{"compound": "Lu4C3", "space_group": "I-43d", "method": "hybrid DFT (HSE06)", "calculated smallest direct band-gap energy E_g,dir [eV]": 1.21, "calculated band gap with SOC [eV]": 1.19}
{"compound": "La4Cu2O9", "space_group": "Pbcn", "method": "r2SCAN+U", "calculated smallest direct band-gap energy E_g,dir [eV]": 1.43}
{"compound": "Cu3CdFeGaTa2O12", "space_group": "P-1", "method": "r2SCAN+U", "calculated smallest direct band-gap energy E_g,dir [eV]": 1.42}
{"compound": "Ir2SiSb2Te", "space_group": "P21", "method": "HSEsol", "calculated smallest direct band-gap energy E_g,dir [eV]": 1.38, "calculated band gap with SOC [eV]": 1.08, "mass density [g/cm3]": 10.73, "energy relative to competing phases [meV atom⁻¹]": 86}
{"compound": "BaY2Si3O10", "space_group": "P2_1/m", "method": "hybrid DFT (HSE06)", "calculated smallest direct band-gap energy E_g,dir [eV]": 6.69, "mass density [g/cm3]": 4.26, "energy relative to competing phases [meV atom⁻¹]": -5}
{"compound": "delafossite copper indium oxide", "space_group": "R-3m", "method": "r2SCAN+U", "calculated smallest direct band-gap energy E_g,dir [eV]": 1.65, "calculated band gap with SOC [eV]": 0.94}
{"compound": "AlN", "space_group": "P42/mnm", "experimental value": "AlN (2H, P63mc): density = 3.26 g/cm³; AlN (F-43m): smallest direct gap = 5.93 eV (film, spectroscopic ellipsometry)", "method": "hybrid DFT (HSE06)", "calculated smallest direct band-gap energy E_g,dir [eV]": 5.22, "mass density [g/cm3]": 3.15, "energy relative to competing phases [meV atom⁻¹]": 33}
{"compound": "Cs2Cd2InAlTe6", "space_group": "C2", "method": "hybrid DFT (HSE06)", "calculated smallest direct band-gap energy E_g,dir [eV]": 2.21, "mass density [g/cm3]": 4.81, "energy relative to competing phases [meV atom⁻¹]": 6}
{"compound": "GaAlSb2", "space_group": "P-4m2", "method": "hybrid DFT (HSE06)", "calculated smallest direct band-gap energy E_g,dir [eV]": 1.26, "calculated band gap with SOC [eV]": 0.87}
{"compound": "RbIn5Te8", "space_group": "I-4m2", "method": "hybrid DFT (HSE06)", "calculated smallest direct band-gap energy E_g,dir [eV]": 1.50}
{"compound": "PtGeSe", "space_group": "P2_13", "method": "hybrid DFT (HSE06)", "calculated smallest direct band-gap energy E_g,dir [eV]": 1.59}
{"compound": "chalcopyrite zinc silicon arsenide", "space_group": "I-42d", "experimental value": "smallest direct gap = 2.13 eV (chalcopyrite, 298 K), band gap = 1.74 eV (chalcopyrite, 298 K, pseudodirect)", "method": "hybrid DFT (HSE06)", "calculated smallest direct band-gap energy E_g,dir [eV]": 1.75, "calculated band gap with SOC [eV]": 1.68}
{"compound": "LiNbSiO5", "space_group": "Pnma", "method": "DFT (r2SCAN)", "calculated smallest direct band-gap energy E_g,dir [eV]": 4.18}
{"compound": "Nb8SiO22", "space_group": "C2", "method": "r2SCANh", "calculated smallest direct band-gap energy E_g,dir [eV]": 3.91, "calculated band gap with SOC [eV]": 3.62, "mass density [g/cm3]": 4.55, "energy relative to competing phases [meV atom⁻¹]": 3}
{"compound": "bismuth(III) carbonate", "space_group": "R3m", "method": "r2SCAN+rVV10", "calculated smallest direct band-gap energy E_g,dir [eV]": 2.47}
{"compound": "Ca2CuWO6", "space_group": "P-1", "method": "r2SCANh", "calculated smallest direct band-gap energy E_g,dir [eV]": 2.81, "mass density [g/cm3]": 6.06, "energy relative to competing phases [meV atom⁻¹]": 32}
{"compound": "SmInS3", "space_group": "Pnma", "method": "HSE06+D3", "remark": "4f levels left out", "calculated smallest direct band-gap energy E_g,dir [eV]": 1.97}
{"compound": "LiBiS2", "space_group": "I41/amd", "method": "hybrid DFT (HSE06)", "calculated smallest direct band-gap energy E_g,dir [eV]": 1.21}
{"compound": "CdBeTeSe", "space_group": "R3m", "method": "hybrid DFT (HSE06)", "calculated smallest direct band-gap energy E_g,dir [eV]": 2.22, "mass density [g/cm3]": 5.34, "energy relative to competing phases [meV atom⁻¹]": 137}
{"compound": "Cd2AsI", "space_group": "Pmc2_1", "method": "HSE06+D3", "calculated smallest direct band-gap energy E_g,dir [eV]": 1.78, "calculated band gap with SOC [eV]": 1.64, "mass density [g/cm3]": 5.57, "energy relative to competing phases [meV atom⁻¹]": 25}
{"compound": "Cs2NiTe2", "space_group": "Pbam", "method": "hybrid DFT (HSE06)", "calculated smallest direct band-gap energy E_g,dir [eV]": 2.32}
{"compound": "LiSiBO4", "space_group": "I-4", "method": "hybrid DFT (HSE06)", "calculated smallest direct band-gap energy E_g,dir [eV]": 9.10}
{"compound": "KNaIn2O4", "space_group": "R-3m", "method": "hybrid DFT (HSE06)", "calculated smallest direct band-gap energy E_g,dir [eV]": 3.69}
{"compound": "PdO2", "space_group": "Pbcn", "method": "hybrid DFT (HSE06)", "calculated smallest direct band-gap energy E_g,dir [eV]": 1.70}
{"compound": "Hf2Ru4SnGe", "space_group": "R-3m", "method": "hybrid DFT (HSE06)", "calculated smallest direct band-gap energy E_g,dir [eV]": 0.42, "calculated band gap with SOC [eV]": 0.38}
{"compound": "trifluorosulfonium tetrafluoroborate", "space_group": "P23", "method": "HSE06+D3", "calculated smallest direct band-gap energy E_g,dir [eV]": 7.74, "mass density [g/cm3]": 2.02, "energy relative to competing phases [meV atom⁻¹]": 9}
{"compound": "NaAgF4", "space_group": "I4/mcm", "method": "hybrid DFT (HSE06)", "calculated smallest direct band-gap energy E_g,dir [eV]": 3.54}
{"compound": "HAsTeO5", "space_group": "P2_1/c", "method": "HSE06+D3", "calculated smallest direct band-gap energy E_g,dir [eV]": 5.06, "calculated band gap with SOC [eV]": 4.98, "mass density [g/cm3]": 4.65, "energy relative to competing phases [meV atom⁻¹]": -2}
{"compound": "orthorhombic Y7O6F9", "method": "hybrid DFT (HSE06)", "calculated smallest direct band-gap energy E_g,dir [eV]": 5.73}
{"compound": "BaTh2GeNb2O12", "space_group": "C2/c", "method": "hybrid DFT (HSE06)", "calculated smallest direct band-gap energy E_g,dir [eV]": 5.31}
{"compound": "Zn2Pt2SnO8", "space_group": "Pm", "method": "hybrid DFT (HSE06)", "calculated smallest direct band-gap energy E_g,dir [eV]": 2.42}
{"compound": "Zn4In2As3I5", "space_group": "Pmm2", "method": "hybrid DFT (HSE06)", "calculated smallest direct band-gap energy E_g,dir [eV]": 1.20}